3C-carborundum, P = 5 GPa by SCAN -> direction-averaged hole mass m$_h$ (harmonic mean) 0.482 m_0; vs measured: SiC (3C, F-43m) at ambient pressure: hole mass = 0.45 m_e
Ge$_2$Si [I4$_1$/amd, no. 141], biaxially strained by +2% in the (001) plane by GFN1-xTB (tight binding) -> V/N 24 A^3/atom
B$_2$PSb [R3m, no. 160], biaxially strained by +3% in the (0001) plane by LAK -> min. optical phonon freq. at Γ (imag. as negative) 163.8 1/cm
AlBNP [P3m1, no. 156], biaxially strained by +1.6% in the (0001) plane by PBEsol -> theoretical lowest direct band-gap energy E$_{dir}$ 1.193 eV
Mg3Sb2 [P-3m1], -0.5% uniaxial strain along [11-20] by PET-MAD-S 1.6+D3(BJ) (machine-learned potential) -> min. optical phonon freq. at Γ (imag. as negative) 80.06 1/cm
CHfNNb [P3m1, no. 156] by PBEsol -> min. optical phonon freq. at Γ (imag. as negative) 163.7 1/cm, ab-plane electron-phonon resistivity at 300 K 32.94 μΩ cm, ρ$_{ph}$(300 K) along c 15.53 μΩ cm, λ$_e$-ph 0.286, mean free path of electrons at 300 K 12.91 nm
B11 CuTi by r²SCAN -> density of states within about 0.2 eV of the Fermi energy 0.580 states/eV per atom, average band velocity magnitude at E$_F$ 3.934 10⁵ m/s
rock-salt CaTe [Fm-3m], at 0.5 GPa by HSE06@PBE -> theoretical bandgap 2.3 eV; vs measured: CaTe (Fm-3m) at ambient pressure: optical gap = 4.1 eV
delafossite copper(I) gallium oxide [R$\bar{3}$m, no. 166], [0001] axis strained uniaxially by +1.2% by PET-OMat-S+D3(BJ) (machine-learned potential) -> V/N 11 A^3/atom; vs measured: unstrained CuGaO2 (R-3m): volume = 11.32 Å³/atom (diffraction)
GeLuPd [P6$_3$mc, no. 186] by MACE-MPA-0 (machine-learned potential) -> min. optical phonon freq. at Γ (imag. as negative) 83.67 1/cm
LaYRu6B4 [P6/mmm] by LDA -> formation energy from the elements -0.4 eV/atom
stishovite (SiO2) [P42/mnm], at 2.5 GPa by PBEsol -> theoretical lowest direct band-gap energy E$_{dir}$ 5.450 eV; vs measured: SiO2 (P42/mnm) at ambient pressure: optical gap = 8.75 eV (single crystal, 290 K, optical absorption threshold)
Ba [Im-3m], at 1.5 GPa by PET-OMAD-S (machine-learned potential) -> V/N 50 A^3/atom; vs measured: Ba (Im-3m) at ambient pressure: volume = 62.50 Å³/atom (5 K, diffraction)
rubidium azide [P4/mmm, no. 123], biaxially strained by -1.5% in the (100) plane by r²SCAN -> cell parameter along the c axis 5.489 Å, mass density 2.771 g/cm^3, mean nearest-neighbour (NN) spacing 1.653 Å, minimum distance from N to its nearest neighbors 1.182 Å, maximum first-shell N–neighbour separation r$_{max}$ 1.182 Å, (100) out-of-plane strain 1.045 %; vs measured: unstrained RbN3 (tetragonal, I4/mcm): density = 2.79 g/cm³ (298 K)
B$_6$Hf$_2$Zr [R$\bar{3}$m, no. 166] by PBE -> formation energy from the elements -1.0 eV/atom
half-Heusler AuLuSn by PET-OMAD-S (machine-learned potential) -> V/N 24 A^3/atom; vs measured: volume = 23.58 Å³/atom (diffraction)
cubic boron antimonide by PBEsol -> direction-averaged hole mass m$_h$ (harmonic mean) 0.203 m_0, VRH shear modulus G 85.85 GPa, Hill-averaged Young's modulus 202.9 GPa, elastic stiffness coefficient c$_{11}$ 192.8 GPa, elastic stiffness coefficient c$_{12}$ 63.07 GPa, elastic stiffness coefficient c$_{44}$ 103.6 GPa
w-boron nitride [P6$_3$mc, no. 186] by SCAN -> direction-averaged hole mass m$_h$ (harmonic mean) 0.664 m_0
ordered Ga$_{0.5}$Al$_{0.5}$N [R$\bar{3}$m, no. 166], [0001] axis strained uniaxially by -0.8% by HSE06@PBE -> theoretical bandgap 3.7 eV
HgTe$_3$Zn$_2$ [I$\bar{4}$m2, no. 119] by PBEsol (remark: without LO-TO splitting) -> highest Γ-point phonon frequency 183 1/cm
cadmium(II) telluride, P = 2 GPa by HSE06 -> theoretical lowest direct band-gap energy E$_{dir}$ 1.729 eV; vs measured: CdTe (F-43m) at ambient pressure: band gap = 1.44 eV
AlBPSb [P3m1, no. 156] by rSCAN -> V/N 19 A^3/atom
rock-salt BaSe [Fm-3m] by PBEsol -> bulk modulus K 40 GPa; vs measured: bulk modulus = 39.6 GPa (298 K, isothermal)
AgZr$_2$ [I4/mmm, no. 139], biaxially strained by -0.75% in the (001) plane by PET-OMat-S (machine-learned potential) (remark: without LO-TO splitting) -> highest Γ-point phonon frequency 187 1/cm